{"compound": "trigonal CrCdAlF6", "space_group": "#149", "method": "TASK", "net magnetic moment [μB/atom]": 0.3}
{"compound": "GdLaO2", "space_group": "C2/m", "method": "GGA-PBEsol", "net magnetic moment [μB/atom]": 1.7}
{"compound": "BaSrCaFeO5", "space_group": "Imm2", "method": "PBEsol+SOC", "remark": "doubtful: the k-mesh, or the interpolation on it, may be too coarse", "net magnetic moment [μB/atom]": 0.3}
{"compound": "Co3RuPd4Si4", "space_group": "I-42m", "method": "GGA-PBEsol", "net magnetic moment [μB/atom]": 0.1}
{"compound": "tetragonal Sr2Cr2OSe2F2", "space_group": "#139", "system": "P = 12 GPa", "method": "PBEsol+SOC", "net magnetic moment [μB/atom]": 0.8}
{"compound": "tetragonal Ta2Mn", "space_group": "#140", "method": "LDA", "net magnetic moment [μB/atom]": 0.0}
{"compound": "NaTlFe2S4", "space_group": "C2", "method": "PBEsol+SOC", "net magnetic moment [μB/atom]": 0.0}
{"compound": "tetragonal TbRu2B2", "space_group": "#139", "system": "-1.5% [110] uniaxial strain", "method": "LDA", "net magnetic moment [μB/atom]": 1.2}
{"compound": "monoclinic Co2Fe3", "space_group": "#12", "system": "biaxially strained by +2.4% in the (001) plane", "method": "r²SCAN", "net magnetic moment [μB/atom]": 2.4}
{"compound": "cubic PtPdNi4", "space_group": "#216", "system": "at the lattice parameters of MnPdNi4", "method": "GGA-PBEsol", "net magnetic moment [μB/atom]": 0.5}
{"compound": "tetragonal SrIrFeB2", "space_group": "#119", "method": "HSE", "net magnetic moment [μB/atom]": 0.5}
{"compound": "tetragonal Ba2MnO2Cl2", "space_group": "#139", "system": "at the lattice parameters of Sr2MnO2Cl2", "method": "LDA", "net magnetic moment [μB/atom]": 0.6}
{"compound": "trigonal ZrMn2O6", "space_group": "#162", "system": "P = 2.5 GPa", "method": "GGA-PBEsol", "remark": "not the ground state", "net magnetic moment [μB/atom]": 0.7}
{"compound": "cubic Ba2IrNiO6", "space_group": "#225", "system": "biaxially strained by +3% in the (001) plane", "method": "r2SCAN+rVV10", "net magnetic moment [μB/atom]": 0.5}
{"compound": "Y3Co2Pd", "space_group": "P4/mmm", "method": "GGA-PBEsol", "net magnetic moment [μB/atom]": 0.2}
{"compound": "cubic Ce3GaN", "space_group": "#221", "method": "HSE", "net magnetic moment [μB/atom]": 0.6}
{"compound": "Mn2CoIn", "space_group": "F-43m", "method": "HSE", "remark": "not the ground state", "net magnetic moment [μB/atom]": 2.6, "expt.": "saturation moment per atom 0.475 μB (polycrystal, 5 K, SQUID)"}
{"compound": "cubic Co2AlSi", "space_group": "#225", "system": "biaxially strained by +1.6% in the (110) plane", "method": "HISS", "net magnetic moment [μB/atom]": 0.4}
{"compound": "cubic CaMnCr4Se8", "space_group": "#216", "system": "uniaxially strained by +1% along [111], zero transverse strain", "method": "GGA-PBEsol", "net magnetic moment [μB/atom]": 1.2}
{"compound": "VCo3Al2", "space_group": "P4/mmm", "system": "-2.4% uniaxial strain along [001]", "method": "TASK", "net magnetic moment [μB/atom]": 0.4}
{"compound": "BaSr2CoSi2O8", "space_group": "P-3m1", "method": "CAM-B3LYP", "net magnetic moment [μB/atom]": 0.2}
{"compound": "Ru2Al", "space_group": "P-3m1", "method": "GGA-PBEsol", "remark": "not the ground state", "net magnetic moment [μB/atom]": 0.3}
{"compound": "orthorhombic Mg3VO4", "space_group": "#65", "method": "MS2", "remark": "not the ground state", "net magnetic moment [μB/atom]": 0.4}
{"compound": "tetragonal MgFePt2", "space_group": "#123", "system": "biaxially strained by +0.5% in the (001) plane", "method": "r2SCAN+SOC", "net magnetic moment [μB/atom]": 0.9}
{"compound": "tetragonal GdCuMnGe2", "space_group": "#119", "method": "PBEsol+U", "net magnetic moment [μB/atom]": 2.1}
{"compound": "monoclinic ferrous pyrophosphate", "space_group": "#12", "method": "r2SCANh", "net magnetic moment [μB/atom]": 0.7}
{"compound": "cubic CrIr3", "space_group": "#221", "system": "biaxially strained by -1.5% in the (110) plane", "method": "LAK", "net magnetic moment [μB/atom]": 0.3}
{"compound": "Gd2Ni2Sn", "space_group": "Immm", "method": "GGA-PBEsol", "net magnetic moment [μB/atom]": 2.8}
{"compound": "Ti3Mo2Co", "space_group": "P4/mmm", "method": "LAK", "net magnetic moment [μB/atom]": 0.0}
{"compound": "tetragonal Co2FeGa", "space_group": "#123", "method": "HSE", "net magnetic moment [μB/atom]": 1.4, "expt.": "Co2FeGa (Fm-3m): saturation moment per atom 1.3 μB (low temperature compared to Tc, SQUID magnetometry)"}
{"compound": "VWSe3Te", "space_group": "P3m1", "method": "r2SCAN+D3(BJ)-ATM", "net magnetic moment [μB/atom]": 0.2}
{"compound": "rhombohedral chromium silicon telluride", "space_group": "#148", "method": "MS1", "net magnetic moment [μB/atom]": 0.6, "expt.": "saturation moment per atom 0.6 μB (layered van der Waals honeycomb, single crystal, 2 K, isothermal magnetization)"}